When Cr2Si (111) (I4/mcm) is calculated with r2SCAN meta-GGA, the surface energy γ is 1.79 J/m². We ran r2SCAN meta-GGA on NiCo2S4 (Fd-3m) and found that its bulk modulus B_0 is 135 GPa. When Al2MgCS2 (P-3m1) is calculated with DD-RSH-CAM, the calculated DD-RSH-CAM minimum direct gap minus fundamental gap is 1.04 eV. When Ni15Ti4Si (P4/m) is calculated with r2SCAN meta-GGA, the ρ_calc is 8.17 g/cm^3, the energy relative to competing phases is 11 meV/atom, the atomisation energy per atom is 5.11 eV/atom and the total DOS at the Fermi energy is 0.17 per eV per atom. We ran r2SCAN meta-GGA on NaBa2LaC4N8 (P422) and found that its shear modulus is 30 GPa and its modulus of elasticity in tension is 78 GPa. We ran r²SCAN+rVV10 on GaFe3Ba8S16 (Pm) and found that its volume per atom is 25.6 Å^3/atom. When HfGeO4 (I4_1/amd) is calculated with r2SCAN meta-GGA, the shear modulus is 95 GPa and the modulus of elasticity in tension is 250 GPa. When MgAcLiN2 (P2/m) is calculated with r2SCAN meta-GGA, the ρ_calc is 6.37 g/cm^3, the energy relative to competing phases is 91 meV/atom and the atomisation energy per atom is 4.17 eV/atom. When tetragonal TiSrO3 is calculated with r²SCAN+U+rVV10, the volume per atom is 11.8 Å^3/atom. Experiment gives it a volume of 11.84 Å³/atom (diffraction). When IrBa2O4 (I4/mmm) (element: H) is calculated with the filling of voids (a learned potential's choice of filling), the moles of H atoms taken up per mole of host formula units is 2. We ran HSE06 hybrid DFT on Li7AgCo8C32O32 (R3m) and found that its calculated E_g is 4.68 eV. We ran r²SCAN+rVV10 on Pb2K2Te3 (301) (I2_13) and found that its surface energy γ is 0.35 J/m².